When Pb3CdTe4 [C2/m, #12] is calculated with DFT (LDA), the volume is 30.7 Å³ per atom. When BaPt2Cu3 [P6/mmm, #191] is calculated with DFT (LDA), the volume is 16.9 Å³ per atom. We ran MACE-MPA-0 (machine-learned potential) on CaAl2B2O7 [R32, #155] (at 2 GPa) and found that its volume is 13.2 Å³ per atom. When Si5CGe4 [R3m] is calculated with DFT-r2SCAN, the volume is 19.1 Å³ per atom. When La2Rh4NiPdB2 [I4/mmm] is calculated with DFT-r2SCAN, the volume is 15.3 Å³ per atom. We ran DFT-HSE06 on D019 WCo3 (-1% biaxial strain in the (0001) plane) (remark: doubtful) and found that its volume is 11.4 Å³ per atom. Experimentally, unstrained WCo3 (P63/mmc) has a volume of 11.69 Å³/atom (diffraction). When WRuCoPd [Pmmm, #47] is calculated with PET-OMat-S (machine-learned potential), the volume is 13.8 Å³ per atom. We ran rev-vdW-DF2 on IrAl2 [Immm] and found that its volume is 14.2 Å³ per atom. We ran optB88-vdW on B2BrI5 [Pm] and found that its volume is 34.2 Å³ per atom. We ran DFT-PBEsol on ZrRhNiCu [Pmmm] and found that its volume is 13.8 Å³ per atom. When Y2PdAg [P4/mmm, #123] (-1% biaxial strain in the (110) plane) is calculated with DFT-r2SCAN, the volume is 22.4 Å³ per atom. We ran DFT-r2SCAN on Pb3Sn2SeTe4 [R-3m] (+1.6% biaxial strain in the (11-20) plane) and found that its volume is 33.4 Å³ per atom. When MgGa5 [P-62m] is calculated with SevenNet-0 (machine-learned potential), the volume is 19.1 Å³ per atom. When Zn4TaPN6 [Cm, #8] is calculated with MACE-MPA-0 (machine-learned potential), the volume is 11.9 Å³ per atom. When BiTaS4 [I4_1/a, #88] is calculated with GAM, the volume is 25.7 Å³ per atom. We ran DFT (LDA) on PtIn [P6_3/mmc, #194] and found that its volume is 19.3 Å³ per atom.